Crystal, Space group, Case, Method, Remark, Result, expt.
MgGaAlSe₄, "I4̄, #82", P = 2 GPa, DFT (LDA), -, cell volume per atom 23.2 A^3/atom, -
C54 TiSi₂, "Fddd, #70", uniaxial strain ε = +1.5% along [100], DFT-PBEsol, -, "near-Fermi-level density of states (DOS, window half-width ≈ 0.2 eV) 0.373 states/eV per atom", -
CuGe₃Te₄, "Cmmm, #65", P = 4 GPa, WC, -, "near-Fermi-level density of states (DOS, window half-width ≈ 0.2 eV) 0.379 states/eV per atom", -
orthorhombic tridymite (SiO2), C2221, -1.6% biaxial strain in the (100) plane, DFT-PBEsol, -, d_max from Si to its first coordination shell 1.623 Å; strain along the (100) plane normal -0.825 %, -
2H-TaS₂, -, -, r²SCAN+rVV10, -, formation energy per atom -1.26 eV/atom, "formation enthalpy -354 kJ/mol (powder, Kubaschewski's thermochemical tables)"
Ga5AlN6, P3m1, -, PBE+D3, -, electron band mass 0.20 m_0, -
BaIn₂, "P4/nmm, #129", -, DFT-r2SCAN, -, cell volume per atom 34.7 A^3/atom, -
Cs₄BiTaBr₁₂, "P3̄m1, #164", -, PET-MAD-S 1.6+D3(BJ) (machine-learned potential), -, cell volume per atom 36.2 A^3/atom, -
α-cristobalite GeO₂, "P4₁2₁2, #92", -, DFT-PBEsol, -, density ρ 3.898 g/cm³; mean NN distance 1.753 Å; cell parameter a 4.981 Å; c 7.185 Å; average distance from the Ge site to its 4 nearest neighbors 1.754 Å, "a = 4.99, c = 7.06 Å (α-cristobalite type); GeO2 (phase not stated): density 4.228 g/cm³ (given as specific gravity)"
wurtzite CdS, P63mc, -, DFT (LDA), -, B_0 76 GPa, "bulk modulus 60.7 GPa (greenockite, single crystal, 298 K, adiabatic, constant electric field)"
PtNiSi, "F4̄3m, #216", P = 10 GPa, DFT (LDA), -, minimum optical phonon frequency ω_min at the Γ point (imaginary modes negative) 224.5 cm-1, -
NbW3, Fm-3m, -, SevenNet-l3i5 (machine-learned potential), -, B_0 306 GPa, -
TiNbAl₆, "Cmmm, #65", -, DFT-PBE, -, "near-Fermi-level density of states (DOS, window half-width ≈ 0.2 eV) 0.322 states/eV per atom; G_VRH 97.16 GPa; E_Hill 228.0 GPa", -
ScIn3O6, R-3, -, TPSS, doubtful: it includes the strain energy of another functional's geometry, formation energy per atom -2.11 eV/atom, -
FeCoB₂, "Pmn2₁, #31", -, DFT-PBEsol, -, cell volume per atom 7.6 A^3/atom, -
HfTa₃Si₄, "Pm, #6", -, PET-OMat-S (machine-learned potential), -, G_VRH 93.28 GPa; E_Hill 240.4 GPa, -